With PET-OMat-S (machine-learned potential), we obtain for C49-TiSi2 a volume of 14.4 Å³/atom. As measured, TiSi2 (Fddd) has a volume of 14.14 Å³/atom (diffraction).

Calculations on I substituting for S (site 2 of 3) in a sheet of MoVS3Se (5.56% I) with MGGAC yield a density of states within about 0.4 eV of the Fermi level of 0.452 states/eV per atom.

Calculations on V(N) (q = 0) in Al2In2NP3 [P3m1] (32-atom simulation cell) with HSE06 yield a calculated gap between filled and empty levels of 0.000 eV.

Calculations on Ni(Ge) in β-Ge3N4 [P63/m] (1 out of 18) with r2SCAN yield a substitution energy of 3.63 eV.

With PBEsol, we obtain for Ga substituting for In (site 1 of 2) in Ag2In2SiSe6 [Cc] (1 in 8) a calculated widest gap near the Fermi level of 0.323 eV and a calculated gap between filled and empty levels of 0.323 eV. Measurements on undoped Ag2In2SiSe6 (Cc) find a band gap of 1.76 eV (100 K, optical absorption edge).

Calculations on V(Rh) (q = 0) in Ga2PdRhSc4 [R-3m] (32-atom simulation cell) with HSE06 yield a density of states within about 0.4 eV of the Fermi level of 0.432 states/eV per atom.

Calculations on Sc(i) (q = 0) in Cu6ScO8 [Fm-3m] (30-atom supercell, referenced to the pure elements) with MACE-MPA-0 (machine-learned potential) yield a formation energy of -3.59 eV.

Calculations on Pt2Fe(001) surface [I4/mmm] (slab thickness = 11.3 Å) with PBEsol yield a density of states within about 0.2 eV of the Fermi level of 0.828 states/eV per atom, a spin polarisation near the Fermi level of -27.84 %, a largest spin moment on one atom of 2.993 μB, a magnetocrystalline anisotropy (positive for an easy axis) of 2.475 meV/atom, a magnetocrystalline anisotropy per area of the film (positive for an easy axis) of 32.14 mJ/m² and an orbital moment of the most magnetic element of 0.037 μB.

Calculations on Co(0001) surface [P6/mmm] (slab thickness = 3.2 Å) with HSE06 (remark: doubtful: the cells may be in different spin or electronic states, so their differences needn't come from the stated change) yield a work function of 4.25 eV. In the lab, Co (P63/mmc) shows a work function of 5.2 eV (single crystal, (0001) face, angle-resolved photoemission).

Calculations on GaCoRuTa(110) surface [F-43m] (slab thickness = 4.3 Å) with HISS yield a net magnetic moment of 0.16 μB/atom.

Calculations on Co3RuLa2 [P63/mmc] with PBEsol+DMFT yield a largest lasting moment of a d shell in the paramagnet of 0.327 μB, a largest instantaneous moment of a d shell of 1.525 μB and a mass enhancement of the quasiparticles of 1.538.

Calculations on a (110)-cut slab of Ga2Cs2As2O (about 8 Å thick, orientation given in the ordered crystal's axes, with rubidium in place of the outermost cesium) with r2SCAN yield a calculated band gap of 1.55 eV.

With r2SCAN+D3(BJ), we obtain for O(F) (site 3 of 3) in VB2F8 [C2/m] (O doping level: 6.25%) a calculated widest gap near the Fermi level of 2.179 eV and a calculated gap between filled and empty levels of 0.627 eV.

With PBEsol, we obtain for Zn8Pt2Mn(010) surface [Immm] (slab thickness = 7.0 Å) (remark: not the ground state) a work function of 4.41 eV.

Calculations on a (110)-cut slab of Sn4Au5Cu (thickness ~12 Å, In replacing the outermost Sn atoms) with r2SCAN yield a density of states within about 0.2 eV of the Fermi level of 0.381 states/eV per atom.

Calculations on Bi(Sn) in SnGe11 [Cm] (1 out of 4) with r2SCAN yield a substitution energy of 1.11 eV.

Calculations on InPtSr(10-10) surface [P-62m] (slab thickness = 13.1 Å) with r2SCAN (remark: doubtful) yield a density of states within about 0.2 eV of the Fermi level of 0.520 states/eV per atom.

With optB88-vdW, we obtain for W(V) in L10 RhV (1 out of 16) a density of states within about 0.4 eV of the Fermi level of 1.066 states/eV per atom.

With HSE06, we obtain for AuLa4Br5(010) surface [C2/m] (slab thickness = 4.1 Å) an electron affinity of 2.64 eV.

Calculations on AlB3As4 [R3m] with r2SCAN+SOC yield a calculated band gap of 0.26 eV.

Calculations on Y2Ge3N4O3 [P-421m] with HSE06 yield a calculated band gap of 3.80 eV.

With PBEsol, we obtain for Lu substituting for Mg in MgAl2O4 spinel [Fd-3m] (1 in 8) (remark: doubtful) a net spin moment of the cell of 0.296 μB and a largest spin moment on one atom of 0.003 μB.

Calculations on a neutral Ta-on-Cu antisite in TaAu2Cu [P4/mmm] (32-atom cell) with HSE06 yield a density of states within about 0.4 eV of the Fermi level of 0.492 states/eV per atom.

With PBEsol, we obtain for Ba5Se4Te(100) surface [Immm] (slab thickness = 9.4 Å) a surface energy of 0.61 J/m2.

With r2SCAN, we obtain for Sn3GeSe4(110) surface [P2/c] (slab thickness = 10.5 Å) an ionization energy of 4.24 eV.

With r2SCAN, we obtain for F substituting for O in SrRu2O6 [P-31m] (1 in 18) (remark: doubtful: the cells may differ in a second way, such as a distortion that only some of them made, so their differences needn't come from the stated change) a substitution energy of -3.17 eV.

Calculations on Pb6S2Se3Te [P-3m1] with HSE06 yield a calculated widest gap near the Fermi level of 0.823 eV and a calculated gap between filled and empty levels of 0.823 eV.

Calculations on the (100) surface of HfTi2Si2 [P4/mbm] (6.9 Å film) with r2SCAN yield a surface energy of 2.52 J/m2.

With TM, we obtain for V(Ca) (q = 0) in PtCaP [P-3m1] (54-atom supercell, referenced to the pure elements) (remark: doubtful: it includes the strain energy of another functional's geometry) a formation energy of 3.98 eV.

With rVV10, we obtain for AlCaSi [I41md] a density of states within about 0.2 eV of the Fermi level of 0.357 states/eV per atom.

With PBEsol, we obtain for Mo(Pt) in A15 PtNb3 [Pm-3n] (1 out of 8) a density of states within about 0.4 eV of the Fermi level of 0.980 states/eV per atom.

With AM05, we obtain for Pt6Y2Si(0001) surface [R-3m] (slab thickness = 17.3 Å) a density of states within about 0.2 eV of the Fermi level of 0.290 states/eV per atom.